When SnYb2 [P63/mmc, hexagonal] is calculated with r2SCAN meta-GGA (remark: metallic, and in good metals electrons carry most of the heat), the bulk/shear modulus ratio is 1.52, the longitudinal sound velocity is 3.03 km s⁻¹, the transverse acoustic velocity is 1.79 km s⁻¹, the Debye sound velocity v_D is 1.99 km s⁻¹, the Debye temperature is 195 K and the minimum lattice thermal conductivity κ_min is 0.40 W/m-K.
When NbMnIr2 [P4/mmm] is calculated with r2SCAN meta-GGA (remark: metallic, and in good metals electrons carry most of the heat), the bulk/shear modulus ratio is 2.12, the longitudinal sound velocity is 4.96 km s⁻¹, the transverse acoustic velocity is 2.67 km s⁻¹, the Debye sound velocity v_D is 2.98 km s⁻¹, the Debye temperature is 361 K and the minimum lattice thermal conductivity κ_min is 0.95 W/m-K.
We ran r2SCAN meta-GGA on Cr5P4 [I4/m, tetragonal] (remark: metallic, and in good metals electrons carry most of the heat) and found that its bulk/shear modulus ratio is 0.94, its longitudinal sound velocity is 5.69 km s⁻¹, its transverse acoustic velocity is 3.78 km s⁻¹, its Debye sound velocity v_D is 4.13 km s⁻¹, its Debye temperature is 504 K and its minimum lattice thermal conductivity κ_min is 1.2 W/m-K.
When Co5ZrP2 [Immm, orthorhombic] is calculated with r2SCAN meta-GGA (remark: metallic, and in good metals electrons carry most of the heat), the bulk/shear modulus ratio is 1.78, the longitudinal sound velocity is 6.93 km s⁻¹, the transverse acoustic velocity is 3.93 km s⁻¹, the Debye sound velocity v_D is 4.37 km s⁻¹, the Debye temperature is 572 K and the minimum lattice thermal conductivity κ_min is 1.6 W/m-K.
When SnCu3Ba4O9 [Pm-3n, cubic] is calculated with r2SCAN meta-GGA, the bulk/shear modulus ratio is 2.10, the longitudinal sound velocity is 5.54 km s⁻¹, the transverse acoustic velocity is 2.99 km s⁻¹, the Debye sound velocity v_D is 3.34 km s⁻¹, the Debye temperature is 403 K and the minimum lattice thermal conductivity κ_min is 1.1 W/m-K.
When CuInSe2 (I-42d) is measured, the transverse speed of sound is 1.982 km/s (polycrystal, 295 K, ultrasonic pulse-echo) and the mean speed of sound is 2.338 km/s. When CuInSe2 (chalcopyrite, I-42d) is measured, the Debye temperature is 218 K. When CuInSe2 (diamond-like, I-42d) is measured, the longitudinal speed of sound is 3.77 km/s (literature experiment). We ran r²SCAN+rVV10 on CuInSe2 [I-42m] and found that its bulk/shear modulus ratio is 2.44, its longitudinal sound velocity is 2.78 km s⁻¹, its transverse acoustic velocity is 1.43 km s⁻¹, its Debye sound velocity v_D is 1.60 km s⁻¹, its Debye temperature is 162 K and its minimum lattice thermal conductivity κ_min is 0.36 W/m-K.
When SnYTe [P4/nmm, tetragonal] is calculated with r²SCAN+rVV10 (remark: metallic, and in good metals electrons carry most of the heat), the bulk/shear modulus ratio is 1.69, the longitudinal sound velocity is 4.07 km s⁻¹, the transverse acoustic velocity is 2.34 km s⁻¹, the Debye sound velocity v_D is 2.60 km s⁻¹, the Debye temperature is 255 K and the minimum lattice thermal conductivity κ_min is 0.53 W/m-K.
We ran r2SCAN meta-GGA on RuV2N [R3m, rhombohedral] (remark: metallic, and in good metals electrons carry most of the heat) and found that its bulk/shear modulus ratio is 2.18, its longitudinal sound velocity is 7.57 km s⁻¹, its transverse acoustic velocity is 4.04 km s⁻¹, its Debye sound velocity v_D is 4.51 km s⁻¹, its Debye temperature is 602 K and its minimum lattice thermal conductivity κ_min is 1.7 W/m-K.